Calculated properties

TaGe (space group F-43m) was studied in rVV10, where its volume equals 25 Å³ per atom.
Within DFT-r2SCAN, KLiNb2O6 (space group R3m) is found to have a volume of 16 Å³ per atom.
Within DFT-PBEsol, Ga6PAs5 (space group P3m1) is found to have a volume of 22 Å³ per atom.
ordered MoS1.25Se0.75 (space group Cm) was studied in PET-MAD-S 1.6+D3(BJ) (machine-learned potential), where its volume equals 19 Å³ per atom.
ordered PbSi0.5Ge1.5 (space group P3m1) was studied in DFT-PBEsol, where its volume equals 27 Å³ per atom.
V3Hf2Ta3C8 (space group Pm) (+2% biaxial strain in the (100) plane) was studied in DFT-PBE, where its volume equals 11 Å³ per atom.
Ge3C (space group P-4m2) (+1.2% (110) biaxial strain) was studied in MACE-MPA-0 (machine-learned potential), where its volume equals 17 Å³ per atom.
WBi2O6 (space group Aea2) (ε_[001] = +1.6%, uniaxial) was studied in SevenNet-0 (machine-learned potential), where its volume equals 15 Å³ per atom. Measurements on unstrained WBi2O6 (Pca21) find a volume of 13.55 Å³/atom (diffraction).
Within DFT-PBEsol, Sn2Si3 (space group Imm2) (-1% biaxial strain in the (100) plane) is found to have a volume of 25 Å³ per atom.
Within AM05, face-centered cubic Al (at a pressure of 8 GPa) is found to have a volume of 15 Å³ per atom. Measurements on Al (Fm-3m) at ambient pressure find a volume of 16.41 Å³/atom (diffraction).
LaKGeO4 (space group P4/nmm) was studied in DFT-PBEsol, where its volume equals 14 Å³ per atom.
ordered Al0.5Ga1.5O3 (space group Cm) (ε_[001] = +1%, uniaxial) was studied in PET-MAD-S 1.6 (machine-learned potential), where its volume equals 10 Å³ per atom.
Within DFT-r2SCAN, InSb (space group Pmmn) (remark: doubtful) is found to have a volume of 28 Å³ per atom. In experiments on InSb (F-43m), the volume is 33.85 Å³/atom (diffraction).
RuBiO3 (space group R3c) (+0.5% (0001) biaxial strain) was studied in DFT-PBE, where its volume equals 12 Å³ per atom.
WVO5 (space group I4mm) was studied in SevenNet-l3i5 (machine-learned potential), where its volume equals 18 Å³ per atom.
ordered Mg0.25Zn0.75O (space group P3m1) (+0.5% (0001) biaxial strain) was studied in DFT-PBEsol, where its volume equals 12 Å³ per atom.
Ga2O3 (space group R-3) (-2.4% uniaxial strain along [0001]) was studied in GFN1-xTB (tight binding), where its volume equals 11 Å³ per atom. Experimentally, unstrained Ga2O3 (C2/m) has a volume of 10.44 Å³/atom (273 K, diffraction).
Within PET-OMat-S (machine-learned potential), ZnAg2C4N4S4 (space group C2/c) (ε_[100] = +1.5%, uniaxial) is found to have a volume of 22 Å³ per atom. As measured, unstrained ZnAg2C4N4S4 (C2/c) has a volume of 19.50 Å³/atom (178 K, diffraction).
ordered Mg0.5Zn0.5Te (space group P-4m2) was studied in DFT-PBEsol, where its volume equals 30 Å³ per atom.
Within DFT-PBEsol, tetragonal SrC2 (space group I4/mmm) is found to have a volume of 19 Å³ per atom. In experiments on it, the volume is 19.09 Å³/atom (diffraction).
Within DFT-PBEsol, Ru6NbAl (space group P4/mmm) (+2.4% (001) biaxial strain) is found to have a volume of 14 Å³ per atom.
Within PET-OMat-S (machine-learned potential), ordered Sn1.5Ge0.5C (space group P6_3mc) (-0.75% (0001) biaxial strain) is found to have a volume of 20 Å³ per atom.
HfSi3O8 (space group Cmmm) was studied in DFT-PBEsol, where its volume equals 9 Å³ per atom.
ZnSmSi (space group P4/nmm) was studied in DFT-PBE, where its volume equals 21 Å³ per atom.